DFT results

At the DFT (r2SCAN) level, ReTiGe in No. 189 (+2% uniaxial deformation along [11-20], cell otherwise fixed) shows an average distance from each atom to its closest neighbor of 2.566 Å, a minimum distance from Re to its nearest neighbors of 2.472 Å and a maximum first-shell bond length around rhenium of 2.603 Å. According to DFT-PBE, NbZrO4 in No. 59 (remark: doubtful) has a D(E) averaged from about 0.4 eV below to about 0.4 eV above E_F of 0.508 states/eV per atom. According to SevenNet-l3i5 (machine-learned potential), Ta2CdO6 in No. 136 has a single-crystal elastic constant C44 of 53.07 GPa, a Poisson's ratio (Voigt–Reuss–Hill average) of 0.332, a speed of sound (longitudinal, polycrystalline) of 5.813 km/s, a speed of sound (shear waves, polycrystal) of 2.915 km/s and an elastic Debye temperature θ_D of 416.0 K. According to PBE+D3(BJ), W3ReS8 in P-6m2 has a mean atomic volume of 17 Å3/atom. According to DFT-PBEsol, In in Im-3m has a mean atomic volume of 26 Å3/atom. Experimentally, In (I4/mmm) has a volume of 26.14 Å³/atom (diffraction). At the PBE+U level, VTlCaO4 in No. 19 shows a computed E_g sampled on the k-grid (possibly larger than the full-zone gap, set to 0 when less than 0.1 eV) of 2.72 eV. At the rSCAN level, Zn2AgAuPd2 in No. 187 (remark: doubtful: it includes the strain energy of another functional's geometry) shows an E_f of -0.3 eV/atom. At the MACE-MPA-0+D3(BJ) (machine-learned potential) level, ZrGeSi2O8 in No. 10 shows an E_f of -2.7 eV/atom.